* CsPbBr2Cl (Cmcm): HSEsol calculated VBM–CBM gap 3.71 eV; vs observed: CsPbBr2Cl (alloy, Pnma): band gap 2.59 eV
* Mg(HSeO$_3$)$_2$ (P2$_1$/c): r2SCAN+rVV10 calculated VBM–CBM gap 4.82 eV
* Hf(CN$_2$)$_2$ (Pbcn): HSE06 calculated VBM–CBM gap 3.85 eV
* Ba3Si2B6O16 (P-1): HSE06 calculated VBM–CBM gap 7.45 eV
* GaN, start: r²SCAN: GW (G₀W₀@r2SCAN) calculated VBM–CBM gap 3.51 eV; vs observed: band gap 3.39 eV (bulk)
* Ba2PdO3 (Immm): HSE06 calculated VBM–CBM gap 1.68 eV
* LaTiSbO$_6$ (P312): HSE06 calculated VBM–CBM gap 4.76 eV
* KGe$_2$N$_3$ (Cmc2$_1$): HSE06 calculated VBM–CBM gap 3.33 eV
* TlAg$_{16}$Al$_7$B$_8$O$_{32}$ (I-4): HSE06 calculated VBM–CBM gap 1.70 eV
* antiperovskite Fe$_3$NiN: r2SCAN+rVV10 calculated VBM–CBM gap 0.00 eV
* ScWB$_4$ (Pbam): r²SCAN calculated VBM–CBM gap 0.14 eV
* Sb$_4$(BO$_4$)(PO$_4$)$_3$ (Cm): HSE06 calculated VBM–CBM gap 1.14 eV
* Gd$_2$Ni$_3$Si (P6$_3$/mmc): r2SCAN+rVV10 calculated VBM–CBM gap 0.00 eV
* NaNdO$_2$ (I4$_1$/amd): HSE06 (remark: 4f levels left out) calculated VBM–CBM gap 4.95 eV
* BiBO$_3$ (P2$_1$/c): DD-r2SCANH with spin-orbit coupling calculated VBM–CBM gap 4.84 eV
* ordered CdTe$_{0.5}$Se$_{0.5}$ (R3m): HSE06 calculated VBM–CBM gap 1.06 eV
* ordered Mg$_{0.75}$Zn$_{0.25}$Se (P-43m): G0W0 with spin-orbit coupling calculated VBM–CBM gap 3.93 eV
* Rb$_2$Sn$_3$Br$_8$ (C2/m): r2SCAN+rVV10 calculated VBM–CBM gap 2.79 eV
* ordered ZrSe$_{1.5}$S$_{1.5}$ (Pm): HSE06 calculated VBM–CBM gap 1.29 eV
* Ta2MoO6 (P-31m): r2SCAN+U calculated VBM–CBM gap 0.25 eV
* GdBrF2 (R-3m): r²SCAN calculated VBM–CBM gap 3.55 eV
* ordered ZnSe$_{0.2}$S$_{0.8}$ (I-4): DD-RSH-CAM with spin-orbit coupling calculated VBM–CBM gap 3.83 eV
* Bi2WO6 (Pca21): HSE06 calculated VBM–CBM gap 3.37 eV
* Pr3Ni6Ga2 (Im-3m): r²SCAN (remark: 4f levels left out) calculated VBM–CBM gap 0.00 eV
* Ca2SnO4 (Pbam): evGW0 calculated VBM–CBM gap 5.42 eV; vs observed: band gap 5.05 eV
* BiNbO$_4$ (Pbcn): G0W0 with spin-orbit coupling calculated VBM–CBM gap 3.61 eV; vs observed: BiNbO4 (phase not stated): band gap 3.5 eV
* SrCaYBiO6 (P-1): HSE06 calculated VBM–CBM gap 3.79 eV
* ordered Mg$_{0.2}$Cd$_{0.4}$Zn$_{0.4}$S (I-4m2): HSE06 calculated VBM–CBM gap 2.76 eV
* MnNi4Zn3 (I4/mmm): r²SCAN calculated VBM–CBM gap 0.00 eV
* γ-GaSe (R3m): evGW0 calculated VBM–CBM gap 2.33 eV; vs observed: band gap 2.1 eV (Photoluminescence)
* LaPtO$_3$ (P2$_1$/c): r²SCAN calculated VBM–CBM gap 1.26 eV
* Sc3SbO6 (R-3): HSE06 calculated VBM–CBM gap 2.87 eV